DFT results

K2NaZnF6(110) surface in Fm-3m, 11.7 Å thin film
functional: DFT-LDA
density of electronic states g(E) within roughly 0.2 eV on either side of the Fermi level: 0.729 states/eV per atom

Sr3Au2Ge2(001) surface in C2/m, 21.7 Å thin film
functional: DFT (PBEsol)
density of electronic states g(E) within roughly 0.2 eV on either side of the Fermi level: 0.720 states/eV per atom

Rb2MgCl2Br2(100) surface in I4/mmm, 7.5 Å thin film
functional: HSE06 hybrid DFT
mean nearest-neighbor separation: 2.801 Å
height difference between the highest and lowest nuclei in the film: 5.302 Å
minimum interatomic distance: 2.431 Å

Ba3SrCa4Sn4 in Pm
functional: PET-MAD-S 1.6 (machine-learned potential)
incompressibility: 30 GPa

Cs2CrF6 in Fm-3m, (110) surface, 12.6 Å film
functional: N12-SX
maximum spin magnetic moment on a single atom: 1.806 μB

Cd5HgTe6(100) surface in C2, 6.9 Å thin film
functional: r2SCAN meta-GGA
ionization energy: 5.34 eV

Ca2MgO3(11-20) surface in P-3m1, 6.5 Å thin film
functional: HSE06 hybrid DFT
surface energy σ: 1.46 J/m^2

Ba3Mg4Zn4 in I-42m, Sr replacing Ba, 1 out of 9
functional: HSE06 hybrid DFT
ΔE_sub: 0.06 eV

La5Se4S(100) surface in I4/mmm, 6.3 Å thin film
functional: HSE06 hybrid DFT
work function: 2.28 eV

Ni2CuIn in I4/mmm, (100) surface, 5.8 Å film
functional: DFT (PBEsol)
density of electronic states g(E) within roughly 0.2 eV on either side of the Fermi level: 0.539 states/eV per atom

CaZnAs(010) surface in C2/m, 4.2 Å thin film
functional: HSE06 hybrid DFT
ionization energy: 3.26 eV

Sc4CNSe2 in P2/m, neutral Sc vacancy (next to 2 C and 1 N), 32-atom cell
functional: r2SCAN meta-GGA
average outward displacement of the defect's nearest neighbors: 0.196 Å
maximum host-atom displacement: 0.218 Å

MnFe5CoNi in Immm, neutral Ni on the Co site, supercell of 32 atoms
functional: optPBE-vdW
density of electronic states g(E) within roughly 0.4 eV on either side of the Fermi level: 1.191 states/eV per atom
near-E_F spin polarization: -14.32 %
cell spin magnetic moment: 67.35 μB
maximum spin magnetic moment on a single atom: 2.526 μB

α-Cu3V2O8 in P-1, Au substituting for Cu (4-fold site), 1 in 6
functional: r2SCAN+rVV10
cell spin magnetic moment: 4 μB
maximum spin magnetic moment on a single atom: 0.600 μB

WMo(100) surface in P4/nmm, 6.7 Å thin film
functional: N12
work function: 4.49 eV

Y4N3(100) surface in I4/mmm, 7.3 Å thin film
functional: PET-OMAD-S (machine-learned potential)
surface energy σ: 0.93 J/m^2

CaY2Al9 in R-3m
functional: DFT-LDA
density of electronic states g(E) within roughly 0.4 eV on either side of the Fermi level: 0.464 states/eV per atom

FeCo6P4 in P-6m2, neutral vacancy on the P sublattice (9-fold site), supercell of 33 atoms
functional: DFT (PBEsol)
remark: not the ground state
density of electronic states g(E) within roughly 0.4 eV on either side of the Fermi level: 0.949 states/eV per atom
near-E_F spin polarization: -44.14 %
cell spin magnetic moment: 12.21 μB
maximum spin magnetic moment on a single atom: 2.797 μB

Mg4Pd2Ag3(10-10) surface in P-3m1, 7.8 Å thin film
functional: r2SCAN+D3(BJ)-ATM
remark: doubtful
density of electronic states g(E) within roughly 0.2 eV on either side of the Fermi level: 0.345 states/eV per atom

Ca2ScBiO6(010) surface in P21/c, 8.6 Å thin film
functional: SevenNet-l3i5+D3(BJ) (machine-learned potential)
surface energy σ: 1.44 J/m^2

Li2Ba2PSb in P-6m2
functional: DFT (PBEsol)
remark: without LO-TO splitting
top zone-centre optical mode: 387 1/cm

K6Fe2O5 in Cm, S substituting for O (site 2 of 3), 1 in 10
functional: DFT (PBEsol)
cell spin magnetic moment: 0.000 μB
maximum spin magnetic moment on a single atom: 2.988 μB

WNi3 in Pm-3n, Pt substituting for Ni, 4.17% Pt
functional: r2SCAN meta-GGA
density of electronic states g(E) within roughly 0.4 eV on either side of the Fermi level: 0.387 states/eV per atom

BiS2 in C2/m, Te substituting for Bi (site 1 of 2), 1 in 12
functional: HSE06+D3(BJ)
calculated widest DOS gap near the Fermi level E_F: 1.237 eV
calculated HOMO-LUMO gap: 0.000 eV
observed: BiS2 (monoclinic high-pressure phase, C2/m): band gap = 1.1 eV (powder, UV-Vis-NIR spectroscopy)